γ-cesium lead iodide, biaxially strained by +0.5% in the (001) plane
functional: GGA-PBEsol
remark: without LO-TO splitting
highest Γ-point phonon frequency: 115 cm-1

wurtzite zinc sulfide (space group P63mc), shear strain of +0.75% between the [0001] and [1-100] directions
functional: GGA-PBEsol
remark: without LO-TO splitting
highest Γ-point phonon frequency: 337 cm-1
experimental value: unstrained ZnS (F-43m): highest zone-centre phonon = 277 cm⁻¹ (Raman scattering at room temperature)

cubic Cu7Si (space group Fm-3m), +0.5% [110] uniaxial strain
functional: GFN1-xTB (tight binding)
remark: without LO-TO splitting
highest Γ-point phonon frequency: 165 cm-1

AuCuIn4 (space group P4/mmm)
functional: HSE06 hybrid DFT
remark: without LO-TO splitting
highest Γ-point phonon frequency: 160 cm-1

cubic Pt6AgSb (space group Fm-3m), lattice parameters set to Pt6CuSb values
functional: r2SCAN meta-GGA
remark: without LO-TO splitting
highest Γ-point phonon frequency: 212 cm-1

RhGaS (space group Pmn21), -1% uniaxial strain along [010]
functional: r2SCAN meta-GGA
remark: without LO-TO splitting
highest Γ-point phonon frequency: 403 cm-1

chalcopyrite cadmium silicon arsenide, biaxially strained by -1% in the (100) plane
functional: GGA-PBEsol
remark: without LO-TO splitting
highest Γ-point phonon frequency: 386 cm-1

CrB-type tantalum monoboride
functional: GGA-PBEsol
remark: without LO-TO splitting
highest Γ-point phonon frequency: 614 cm-1

orthorhombic MgCd2Se3 (space group Cmc21), biaxially strained by -1% in the (001) plane
functional: HSE06 hybrid DFT
remark: without LO-TO splitting
highest Γ-point phonon frequency: 283 cm-1

trigonal Cd2ZnS3 (space group P3m1)
functional: Stillinger-Weber (force field)
remark: without LO-TO splitting
highest Γ-point phonon frequency: 443 cm-1

hexagonal InPd (space group P63/mmc)
functional: HSE06 hybrid DFT
remark: without LO-TO splitting
highest Γ-point phonon frequency: 186 cm-1

trigonal rubidium hexachlorostannate (space group P-3m1)
functional: r2SCAN meta-GGA
remark: without LO-TO splitting
highest Γ-point phonon frequency: 306 cm-1
experimental value: Rb2SnCl6 (Fm-3m): highest zone-centre phonon = 318.2 cm⁻¹ (single crystal, 295 K, Raman)

AuAlS2 (space group R-3m)
functional: PET-OMat-S+D3(BJ) (machine-learned potential)
remark: without LO-TO splitting
highest Γ-point phonon frequency: 473 cm-1

rhombohedral CoPdGe4 (space group R-3m), biaxially strained by -1% in the (0001) plane
functional: GGA-PBEsol
remark: without LO-TO splitting
highest Γ-point phonon frequency: 244 cm-1

rhombohedral SnBiSe3 (space group R-3)
functional: r2SCAN+D3(BJ)
remark: without LO-TO splitting
highest Γ-point phonon frequency: 236 cm-1

monoclinic N2S3O2 (space group C2/c), pressure: 8 GPa
functional: r2SCAN+D3(BJ)
remark: without LO-TO splitting
highest Γ-point phonon frequency: 1207 cm-1

orthorhombic HfSn3Zr4P2 (space group Fmmm)
functional: HSE06 hybrid DFT
remark: without LO-TO splitting
highest Γ-point phonon frequency: 510 cm-1

Hg2CuTi-type Ti2CoSi
functional: SevenNet-l3i5 (machine-learned potential)
remark: without LO-TO splitting
highest Γ-point phonon frequency: 347 cm-1

Ag2CdI4 (space group I-42m)
functional: GFN1-xTB (tight binding)
remark: without LO-TO splitting
highest Γ-point phonon frequency: 156 cm-1

monoclinic Li2LaRhO4 (space group P2/m)
functional: SevenNet-l3i5 (machine-learned potential)
remark: without LO-TO splitting
highest Γ-point phonon frequency: 568 cm-1

tetragonal Zn2GeTe4 (space group I-42m)
functional: MACE-MPA-0 (machine-learned potential)
remark: without LO-TO splitting
highest Γ-point phonon frequency: 207 cm-1

TaWAu8 (space group Cmmm)
functional: r2SCAN meta-GGA
remark: without LO-TO splitting
highest Γ-point phonon frequency: 169 cm-1

PbBrI (space group R-3m), -2% biaxial strain in the (0001) plane
functional: DFT-LDA
remark: without LO-TO splitting
highest Γ-point phonon frequency: 148 cm-1

hexagonal ordered Si0.5Ge0.5 (space group P-6m2)
functional: PET-OMAD-S (machine-learned potential)
remark: without LO-TO splitting
highest Γ-point phonon frequency: 447 cm-1
experimental value: Si0.5Ge0.5 (diamond-type random alloy, Fd-3m): highest zone-centre phonon = 490 cm⁻¹ (film, 300 K, Raman scattering)

cubic Pt7Sn (space group Fm-3m)
functional: GGA-PBEsol
remark: without LO-TO splitting
highest Γ-point phonon frequency: 193 cm-1

AgCuZnSnTe4 (space group I-4)
functional: r2SCAN meta-GGA
remark: without LO-TO splitting
highest Γ-point phonon frequency: 187 cm-1

hexagonal Zr2Se (space group P63/mmc)
functional: GFN1-xTB (tight binding)
remark: doubtful: it relaxed to a cell whose proportions differ from the given one's by over 8%; without LO-TO splitting
highest Γ-point phonon frequency: 151 cm-1

monoclinic ZnAl2SiN4 (space group Pm)
functional: PET-MAD-S 1.6+D3(BJ) (machine-learned potential)
remark: without LO-TO splitting
highest Γ-point phonon frequency: 954 cm-1

rhombohedral ordered Ge0.7Si0.3 (space group R3m), biaxially strained by +1.6% in the (11-20) plane
functional: GGA-PBEsol
remark: without LO-TO splitting
highest Γ-point phonon frequency: 447 cm-1

LaHfPd2 (space group P4/mmm)
functional: GGA-PBEsol
remark: without LO-TO splitting
highest Γ-point phonon frequency: 150 cm-1

tetragonal BaGaAlSe4 (space group P4/nbm), biaxially strained by +1.5% in the (001) plane
functional: optPBE-vdW
remark: without LO-TO splitting
highest Γ-point phonon frequency: 375 cm-1

tetragonal Sr2NbSnO6 (space group I4/m)
functional: HSE06 hybrid DFT
remark: without LO-TO splitting
highest Γ-point phonon frequency: 600 cm-1